DFT results

Heusler MnRh2Sn in Fm-3m, No. 225 | PBE | volume: 15.6 Å³ per atom [measured: volume = 15.27 Å³/atom (diffraction)]
SrCaCd4Sb4 in P-3m1, No. 164, ε_biax = -0.5% in the (0001) plane | PBEsol | volume: 28.6 Å³ per atom